Calculated properties

RPBE predicts that La5Ge3 [P63/mcm] has an average volume per atom of 32 A^3/atom.

Experimentally, Mg4Ta2O9 (P-3c1) has a static permittivity of 11.5 (ceramic, microwave frequency). DFT-PBE gives corundum-type Mg4Ta2O9 [P-3c1] an εs of 13.

Measurements on KBr (Fm-3m) find a zone-centre TO phonon of 113 cm⁻¹ (rock-salt, single crystal, from assignment of second-order Raman spectra). PET-MAD, harmonic, on a structure that the potential relaxed and DFT didn't predicts that rocksalt potassium bromide has a zone-center transverse-optic mode frequency ωTO of 115 1/cm.

Experiment gives Mn3B4 (Immm) a volume of 8.24 Å³/atom (diffraction). PBE0 predicts that Mn3B4 [Immm] has an average volume per atom of 9 A^3/atom.

HSE06+D3 gives CaCuO7P2 [P21/c] (remark: of the electrons alone, at long wavelengths) a refractive index (RI) of 1.69 and a Δn of 0.0580.

As measured, Bi2Te3 (R-3m) has a smallest direct gap of 0.18 eV. QSGW with the vertex predicts that rhombohedral Bi2Te3 [R-3m] (on the r2SCAN+rVV10 structure) has a computed Eg (direct) of 0.90 eV.

Experimentally, HfRh (Pm-3m) has a formation enthalpy of -192 kJ/mol (give or take 0.023). DFT (LDA) gives B2 HfRh a formation energy from the elements of -0.8 eV atom⁻¹.

RPBE gives NaP2S6Yb [P-1] an a of 7.203 Å, a unit-cell parameter b of 7.494 Å, a c-axis length of 9.544 Å, an α of 85.00 °, a unit cell parameter beta of 87.18 ° and a lattice angle γ of 87.68 °.